DFT results

At the r2SCAN+rVV10 level, Rb2AgGdCl6 (Fm-3m) (remark: the magnetic order is undecided) shows a largest atomic moment of 6.93 μB, a magnetisation of 0.27 T and a lead of parallel spins over the best other order of 0.0 meV per magnetic atom.
At the DFT-r2SCAN level, Sr2CuO2(CO3) (P-421m) shows a largest atomic moment of 0.49 μB, a magnetisation of 0.00 T and a lead of parallel spins over the best other order of -65 meV per magnetic atom.
According to DFT-r2SCAN, TiPtAl (P63/mmc) has a largest atomic moment of 0.44 μB, a magnetisation of 0.00 T, a size of the spin polarisation at Fermi level of 0.0 % and a lead of parallel spins over the best other order of -4 meV per magnetic atom.
At the r2SCAN+U level, NaFeO2 (C2/c) shows a largest atomic moment of 3.88 μB, a magnetisation of 0.00 T and a lead of parallel spins over the best other order of -131.6 meV per magnetic atom. When NaFeO2 (R-3m) is measured, the saturation moment per atom is 1.25 μB (in a saturating field, pulsed-field magnetization to 25 T). When NaFeO2 (β, Pna21) is measured, the ordered moment is 4.2 μB (for Fe, 290 K).
According to r2SCAN+U, K2MnVO4 (Pc) has a largest atomic moment of 3.95 μB, a magnetisation of 0.00 T and a lead of parallel spins over the best other order of -15 meV per magnetic atom.
At the r2SCAN+rVV10 level, Cs2RbMnCl6 (C2/m) (remark: the magnetic order is undecided) shows a largest atomic moment of 3.63 μB, a magnetisation of 0.15 T and a lead of parallel spins over the best other order of 0.0 meV per magnetic atom.
At the r2SCAN+U level, Tl4Ni7(PO4)6 (Cm) (remark: the magnetic order is undecided) shows a largest atomic moment of 1.73 μB, a magnetisation of 0.23 T and a lead of parallel spins over the best other order of -2 meV per magnetic atom.
At the r2SCAN+rVV10 level, Ba2NiSb2 (Ibam) shows a largest atomic moment of 0.11 μB, a magnetisation of 0.01 T, a size of the spin polarisation at Fermi level of 4 % and a lead of parallel spins over the best other order of 0.0 meV per magnetic atom.
According to DFT-r2SCAN, NaAcRe2O6 (Cmcm) has a largest atomic moment of 1.18 μB and a magnetisation of 0.00 T.
According to r2SCAN+U+rVV10, Rb3Mn2F9 (C2) (remark: the magnetic order is undecided) has a largest atomic moment of 3.23 μB, a magnetisation of 0.44 T and a lead of parallel spins over the best other order of 0.0 meV per magnetic atom.
According to DFT-PBE, Li2MnS2 (Ibam) has a largest atomic moment of 3.40 μB, a magnetisation of 0.00 T and a lead of parallel spins over the best other order of -455 meV per magnetic atom.
At the r2SCAN+U level, CoWF6 (C2) shows a largest atomic moment of 2.64 μB, a magnetisation of 0.11 T and a lead of parallel spins over the best other order of -23 meV per magnetic atom.
According to DFT-r2SCAN, K2Ti2Bi2O (I4/mmm) has a largest atomic moment of 0.61 μB, a magnetisation of 0.00 T, a size of the spin polarisation at Fermi level of 0.0 % and a lead of parallel spins over the best other order of -12 meV per magnetic atom.
At the DFT-r2SCAN level, Ba3CeNiO6 (R-3c) shows a largest atomic moment of 1.60 μB, a magnetisation of 0.00 T and a lead of parallel spins over the best other order of -1 meV per magnetic atom.
According to r2SCAN+U, MnU2O6 (Immm) has a largest atomic moment of 4.36 μB, a magnetisation of 0.00 T and a lead of parallel spins over the best other order of -2 meV per magnetic atom.
At the r2SCAN+U level, Li3Cr2O5 (P1) shows a largest atomic moment of 2.36 μB, a magnetisation of 0.00 T and a lead of parallel spins over the best other order of -9.4 meV per magnetic atom.
At the DFT-r2SCAN level, K7Mn2O6I3 (P-6) shows a largest atomic moment of 2.41 μB, a magnetisation of 0.00 T and a lead of parallel spins over the best other order of -159 meV per magnetic atom.
According to DFT-r2SCAN, Ba2FeSnO6 (I4mm) has a largest atomic moment of 3.12 μB, a magnetisation of 0.35 T and a lead of parallel spins over the best other order of 7.3 meV per magnetic atom.
At the DFT-PBEsol level, CrMn2AlB4 (Pmmm) shows a largest atomic moment of 0.86 μB, a magnetisation of 0.00 T, a size of the spin polarisation at Fermi level of 0.0 % and a lead of parallel spins over the best other order of -25 meV per magnetic atom.
At the r2SCAN+U level, CaFe2O4 (P-6) shows a largest atomic moment of 3.96 μB, a magnetisation of 0.00 T and a lead of parallel spins over the best other order of -106 meV per magnetic atom. When CaFe2O4 (Pnma) is measured, the ordered moment is 4 μB (for Fe, 4.2 K).
According to r2SCAN+U, MnGeO3 (R3c) has a largest atomic moment of 4.16 μB, a magnetisation of 0.00 T and a lead of parallel spins over the best other order of -12 meV per magnetic atom. When MnGeO3 (orthopyroxene (enstatite type), Pbca) is measured, the ordered moment is 4.37 μB (for Mn, 1.1 K, first Mn sublattice, neutron diffraction).
According to DFT-r2SCAN, Ba2Mn3Sb2Te2 (P-4m2) has a largest atomic moment of 4.41 μB, a magnetisation of 0.21 T and a lead of parallel spins over the best other order of -222 meV per magnetic atom.
According to DFT-PBEsol, Fe3Co4NiGa2 (R-3m) has a largest atomic moment of 2.73 μB, a magnetisation of 1.44 T, a size of the spin polarisation at Fermi level of 43 % and a lead of parallel spins over the best other order of 32 meV per magnetic atom.
According to r2SCAN+rVV10, Fe2WBr12 (P-31m) has a largest atomic moment of 3.91 μB, a magnetisation of 0.00 T and a lead of parallel spins over the best other order of -10 meV per magnetic atom.